DFT results

1. orthorhombic Zn₂VN₃ (space group Cmc2₁, no. 36), on the lattice of Zn2TaN3: HSE06 computed smallest direct gap 2.532 eV [expt.: Zn2VN3 (alloy, P63mc): band gap 2.15 eV (film, optical transmittance edge)]
2. orthorhombic HfIr (space group Cmmm, no. 65): PET-OMat-S (machine-learned potential) highest zone-centre vibration of the computed cell 174.1 cm⁻¹
3. Hf2PtS6 (space group P-3m1), -1% uniaxial strain along [11-20]: HSE06+D3 computed smallest direct gap 2.273 eV, energy relative to the unstrained cell 1.105 meV/atom, uniaxial stress, positive in tension -1.583 GPa
4. YRh3Al2 (space group P6/mmm): PBEsol bulk modulus 159 GPa
5. orthorhombic CdMg₂OTe₂ (space group C222, no. 21): MN15-L density of states within about 0.2 eV of the Fermi level 0.048 states/eV per atom
6. tetragonal Cs₂CdH₄ (space group I4/mmm, no. 139): TPSS energy of formation -0.09 eV per atom
7. orthorhombic MoS₃ (space group Imma, no. 74), -2% biaxial strain in the (001) plane: HSE06 volume 18.7 Å³ per atom
8. monoclinic Fr₃At₂IBr₃Cl₃ (space group Cm, no. 8): PET-MAD-S 1.6+D3(BJ) (machine-learned potential) energy of formation -1.42 eV per atom
9. monoclinic CsKAg₂ZrS₄ (space group P2, no. 3), +2.4% biaxial strain in the (010) plane, other dimensions held: r2SCAN+D3(BJ)-ATM computed band gap 2.30 eV
10. rhombohedral Pb₄GeS₄Se (space group R3m, no. 160): HSE06 computed band gap 0.85 eV
11. Sr2CaAl (space group P4mm): HISS volume 40.5 Å³ per atom
12. tetragonal CdSnZn₂Te₄ (space group I4̄, no. 82), -1.5% uniaxial strain along [001]: r2SCANh computed smallest direct gap 1.966 eV, energy relative to the unstrained cell 0.394 meV/atom, uniaxial stress, positive in tension -0.243 GPa
13. tetragonal HfZrO₄ (space group I4̄m2, no. 119): r²SCAN volume 14.1 Å³ per atom
14. rhombohedral CdIn₂HfO₆ (space group R3, no. 146): PBEsol (remark: without LO-TO splitting) top optical phonon 635 cm⁻¹
15. Au3Ag2In (space group P-6m2), +0.75% shear strain between [11-20] and [0001]: HSE06 computed band gap 0.00 eV
16. orthorhombic SnGeO₄ (space group Cmmm, no. 65), +3% biaxial strain in the (001) plane, other dimensions held: HSE06 computed band gap 2.32 eV